Simulation summary

When CsGeF3 in P21/m is calculated with r2SCAN meta-GGA (remark: doubtful: two programs disagree under PBEsol), the mean electron mass is 2.82 electron masses.

We ran DFT-LDA on KGaO2 (potassium metagallate) in P63/mmc (remark: doubtful) and found that its hole mass (harmonic mean over directions) is 1.516 m_e.

When Nb3Co in Pm-3n is calculated with MACE-MPA-0 (machine-learned potential), the shear modulus (Hill average) is 67.80 GPa, the Young's modulus (Hill average) is 183.3 GPa, the elastic constant C11 is 361.7 GPa, the elastic constant C12 is 128.3 GPa, the elastic constant C44 is 46.36 GPa and the Poisson's ratio (Hill average) is 0.352.

We ran DFT (PBEsol) on ZrPd2Zn in P63/mmc and found that its volume is 16.6 Å³ per atom.

When Fe6Ga3Al2V in Immm is calculated with MACE-MPA-0 (machine-learned potential), the shear modulus (Hill average) is 77.27 GPa, the Young's modulus (Hill average) is 198.6 GPa, the highest zone-centre vibration of the computed cell is 321.9 cm⁻¹, the energy of mixing from Fe2GaAl and Fe2GaV in the Fm-3m structure is -0.354 meV/atom, the Poisson's ratio (Hill average) is 0.285 and the longitudinal speed of sound in a polycrystal is 5.876 km/s.

We ran PET-OMat-S (machine-learned potential) on CdAlInGeSbAs3 in P1 and found that its shear modulus (Hill average) is 26.36 GPa, its Young's modulus (Hill average) is 67.28 GPa, its highest zone-centre vibration of the computed cell is 321.3 cm⁻¹, its energy of mixing from CdIn2GeSbAs3 and CdAl2GeSbAs3 in the Cm structure is -0.943 meV/atom, its Poisson's ratio (Hill average) is 0.276 and its longitudinal speed of sound in a polycrystal is 4.124 km/s.

When Ti2NbTa3N6 in R3 is calculated with MS-PBEl (remark: doubtful: it includes the strain energy of another functional's geometry), the energy of formation is -1.00 eV per atom.

When Sc2SiGe in Pm is calculated with mBEEF, the density of states within about 0.4 eV of the Fermi level is 0.484 states/eV per atom.

We ran DFT-LDA on δ1-molybdenum mononitride and found that its volume is 9.7 Å³ per atom. Experimentally, MoN (P63mc) has a volume of 10.01 Å³/atom (diffraction).

We ran MACE-MPA-0 (machine-learned potential) on KLiO in I4/mmm (remark: without LO-TO splitting) and found that its top optical phonon is 798 cm⁻¹.

We ran DFT (PBEsol) on V2Ag in Fmmm (remark: without LO-TO splitting) and found that its top optical phonon is 306 cm⁻¹.

When Al3TaO7 in C2221 is calculated with HSEsol, the calculated smallest direct gap is 4.646 eV.